RbSO2F (P21/m), H substituting for O, 25% H by GGA-PBEsol (remark: doubtful) → net spin magnetisation per cell 0.200 Bohr magnetons, largest on-site spin moment 0.043 Bohr magnetons
SnPtS2Se2 (P2/m), sheet, 1 layer by PBE+D3(BJ) → mean nearest-neighbour distance 2.471 angstrom, height difference Δz between the highest and lowest atoms 2.902 angstrom, unit-cell edge length a 3.689 angstrom, length of lattice vector b 6.375 angstrom
rhombohedral ordered Ga<sub>0.5</sub>Al<sub>0.5</sub>P<sub>0.5</sub>Sb<sub>0.5</sub> (R3m), (11-20) facet, 6.2 Å slab by GGA-PBE → CBM depth below vacuum 4.86 eV
1T-HfSe2 (P-3m1), Zr substituting for Hf, 1 in 9 by PBE+D3(BJ) → unit-cell edge length a 3.720 angstrom, c 6.079 angstrom, average distance from the dopant site to its 6 nearest neighbors 2.683 angstrom, relative variation of the volume per atom -0.041 %
α-GeTe (R3m), (11-20) facet, 6.3 Å slab by PBE0@PBE → computed minimum direct energy gap 1.674 eV
zircon-type YVO<sub>4</sub>, (110) facet, 10.1 Å slab by GGA-PBEsol → computed VBM–CBM gap 2.73 eV [expt.: bulk YVO4 (zircon, I41/amd): band gap = 3.8 eV (single crystal, optical absorption and reflectance)]
orthorhombic Mn<sub>2</sub>HgSn (Pmmm), substitutional Zn impurity at the Sn site, site fraction 1/8 by PET-OMat-S (machine-learned potential) → energy of substitution -0.30 eV
Ta2NbCN2 (Amm2) by r²SCAN → D(E) averaged from about 0.4 eV below to about 0.4 eV above E<sub>F</sub> 0.222 states/eV per atom